Computed values

crystal  symmetry  case  functional  remark  result  observed
PbZrCa₂O₆  #123  -  SevenNet-l3i5 (machine-learned potential)  -  volume 14.8 Å³ per atom  -
SiSb2O7  P63/m  -  MACE-MPA-0 (machine-learned potential)  without LO-TO splitting  highest zone-center phonon frequency 910 cm⁻¹  -
boron antimonide (BSb)  -  ultrathin sheet  DFT-r2SCAN  -  lowest optical phonon at the zone centre (negative if imaginary) 106.8 cm⁻¹  -
Ge₂BiGaTe₅  #156  pressure: 3 GPa  rVV10  -  lattice constant a 4.218 Å; lattice constant c 16.66 Å; density 6.871 g/cm³; mean distance to the nearest neighbour 2.944 Å; mean distance from the Bi site to its 6 nearest neighbours 3.161 Å  -
NbTaO₅  #8  -  AM05  -  hole mass (harmonic mean over directions) 2.161 m_e  -
Nb₂Ta₂HfGe₅  #160  -  DFT-r2SCAN  -  formation energy -0.17 eV per atom  -
Fe₂BiAlO₆  #146  -  DFT-PBEsol  -  volume 10.8 Å³ per atom  -
zinc tungstate (ZnWO₄)  #13  -  rVV10  -  bulk modulus 145 GPa  bulk modulus = 145 GPa (wolframite)
MoSnS₄  #10  -  rev-vdW-DF2  -  lattice constant a 5.499 Å; lattice constant b 3.452 Å; lattice constant c 6.528 Å; density 4.599 g/cm³; mean distance to the nearest neighbour 2.448 Å; β of the conventional cell 92.18 °  -
Ni  Fm-3m  +2.25% shear strain between [110] and [001]  DFT-PBE  -  mean distance to the nearest neighbour 2.467 Å; shortest distance from Ni to its first shell of neighbours 2.467 Å; longest distance from Ni to its first shell of neighbours 2.506 Å  -
TaScLi₂S₄  #10  uniaxial [010] strain of +3%  PET-MAD-S 1.6 (machine-learned potential)  -  volume 17.1 Å³ per atom  -
rocksalt yttrium antimonide  -  -  DFT-r2SCAN  -  volume 30.0 Å³ per atom  volume = 29.28 Å³/atom (diffraction)
SnZn₄SiO₈  #82  -  SevenNet-l3i5+D3(BJ) (machine-learned potential)  -  lowest optical phonon at the zone centre (negative if imaginary) 77.03 cm⁻¹  -
Ni₅Pd₄Fe₂Mn  #25  biaxially strained by +2% in the (001) plane, cell otherwise fixed  DFT (LDA)  -  density of states within about 0.4 eV of the Fermi level 1.009 states/eV per atom; spin polarisation near the Fermi level -39.75 %; largest spin moment on one atom 3.420 μB  -
Zr₂LiScO₆  #121  -  optB88-vdW  -  theoretical smallest direct gap 3.193 eV  -
orthorhombic indium monosulfide  -  relaxed from P21/c  DFT-PBE  doubtful: it includes the strain energy of another functional's geometry  formation energy -0.51 eV per atom  formation enthalpy = -138.1 kJ/mol (298.15 K)